First-principles data

formula  symmetry  case  functional  remark  result  experiment
Rb2NaTa3O9  P-3m1  -  MACE-MPA-0 (machine-learned potential)  without LO-TO splitting  highest Γ-point phonon frequency 869 cm⁻¹  -
Co₄TiZr₃Ge₄  Pm, #6  +2.4% axial strain along [100] at fixed cross-section  r²SCAN  -  avg. NN distance r_NN 2.485 Å; min. Zr–1NN distance 2.687 Å; longest Zr bond length in the first coordination shell 3.489 Å  -
BaZnCdGa2  Imm2  -  HSE12s  -  atomic volume 24 Å^3/atom  -
Tl₂CaI₄  C2/m, #12  -  HSEsol  -  calculated lowest direct band-gap energy E_dir 3.777 eV; m_h* (harmonic average over directions) 1.532 m₀  -
Al₅CoMn₄  P4/mmm, #123  biaxially strained by +0.5% in the (001) plane  GGA-PBEsol  -  atomic volume 12 Å^3/atom  -
C₈H₄N₂S₂  P2₁/c, #14  P = 2 GPa  r2SCAN+rVV10  -  m_h* (harmonic average over directions) 1.919 m₀  -
lonsdaleite (C)  P63/mmc  -  r²SCAN  -  calculated lowest direct band-gap energy E_dir 5.187 eV  C (diamond, Fd-3m): smallest direct gap 7.12 eV (onset of direct absorption, natural diamond, optical absorption)
Ga₂Al₂S₅Se  C2, #5  biaxially strained by +0.75% in the (001) plane  GGA-PBEsol  doubtful  electron effective mass m* 0.12 m₀  -
ZnPb₃Se₂Te₂  Pmm2, #25  -  GGA-PBEsol  doubtful: two programs disagree under PBEsol  atomic volume 30 Å^3/atom  -
MnRh2WO8  Cmmm  -3.6% biaxial strain in the (100) plane, other dimensions held  r²SCAN  -  avg. NN distance r_NN 1.894 Å; min. W–1NN distance 1.897 Å; longest W bond length in the first coordination shell 1.909 Å  -
Ga₁₂Cr  Im3̄, #204  -  SevenNet-l3i5 (machine-learned potential)  without LO-TO splitting  highest Γ-point phonon frequency 132 cm⁻¹  -
Ni₂RuCdC  P4/mmm, #123  -  GGA-PBEsol  -  elastic modulus C33 507.9 GPa; elastic modulus C44 86.71 GPa; Poisson's ratio from the Hill-averaged bulk and shear moduli 0.307; isotropic aggregate V_P 6.127 km/s; aggregate shear-wave velocity V_S 3.236 km/s; Debye temperature from elastic constants 472.8 K  -
RbInMo2O8  P-3m1  -  PET-MAD-S 1.6 (machine-learned potential)  -  atomic volume 19 Å^3/atom  volume 18.62 Å³/atom (diffraction)
MoTe₂  P6̄m2, #187  -  r²SCAN  -  calculated energy gap 1.0 eV  MoTe2 (2H, P63/mmc): band gap 1.0 eV
ZrHf₄STe₉  Cm, #8  -  rVV10  -  electronic DOS in a window of about ±0.4 eV centered on the Fermi energy 0.280 states/eV per atom  -
VHf₂Te₆  C2/m, #12  -  r2SCAN+D3(BJ)  -  atomic volume 30 Å^3/atom  -
BaSrCo4P8  P4/mmm  at 6 GPa  MACE-MPA-0 (machine-learned potential)  -  atomic volume 16 Å^3/atom  -
Fe₃Mn₁₃  Amm2, #38  biaxially strained by -1.2% in the (100) plane  GGA-PBEsol  doubtful  longest Mn bond length in the first coordination shell 2.536 Å; out-of-plane strain normal to (100) 1.279 %  -
Pb₄AtI₇  Cm, #8  -  HSE12  -  calculated energy gap 3.0 eV  -
AlTlAgNaS₄  I4̄, #82  -  PET-OMat-S (machine-learned potential)  without LO-TO splitting  highest Γ-point phonon frequency 402 cm⁻¹  -
Cu₃AsSe₃  R3c, #161  -  GGA-PBEsol  -  calculated lowest direct band-gap energy E_dir 0.672 eV  -
Ag5Au2  I4/mmm  -  GGA-PBEsol  -  electronic DOS in a window of about ±0.2 eV centered on the Fermi energy 0.286 states/eV per atom; arithmetic mean of the Voigt and Reuss shear moduli 35.10 GPa; aggregate Young's modulus Y (VRH) 96.82 GPa; elastic modulus C11 186.7 GPa; elastic modulus C12 88.08 GPa; elastic modulus C13 123.8 GPa  -
Ag₄AuHf  F4̄3m, #216  -  PET-MAD-S 1.6 (machine-learned potential)  -  frequency of the lowest Γ-point optical mode (negative values denote imaginary frequencies) -49.19 cm⁻¹  -
Au₂Rh₄Sc₂B  I4/mmm, #139  -  r²SCAN  -  atomic volume 15 Å^3/atom  -
NiAs-type NbS  -  -  AM05  -  atomic volume 15 Å^3/atom  volume 15.42 Å³/atom (diffraction)
NiAs-type BaO  P6₃/mmc, #194  P = 16 GPa  r²SCAN  -  calculated lowest direct band-gap energy E_dir 2.790 eV  BaO (NaCl type, Fm-3m) at ambient pressure: smallest direct gap 3.98 eV (single crystal, 2 K, direct gap at X point)
Ni2Pt2Al5Si3  Fmm2  -  PET-OMat-S (machine-learned potential)  -  atomic volume 16 Å^3/atom  -
GaIr₂Sc  Fm3̄m, #225  -  PET-MAD-S 1.6 (machine-learned potential)  -  atomic volume 15 Å^3/atom  -
OsLaRa₂O₆  Fm3̄m, #225  biaxially strained by +1% in the (001) plane  HSE  -  calculated energy gap 1.9 eV  -
MoAg₂Br₆  R3̄, #148  uniaxially strained by +1% along [112̄0]  HSE  -  magnetic moment 0.2 Bohr magnetons per atom  -
K₂Mg₂SbBi  Pmma, #51  -  HSE  -  atomic volume 33 Å^3/atom  -
ordered CoGa₀.₇₅Al₀.₂₅  R3̄m, #166  P = 6 GPa  GGA-PBEsol  -  atomic volume 11 Å^3/atom  -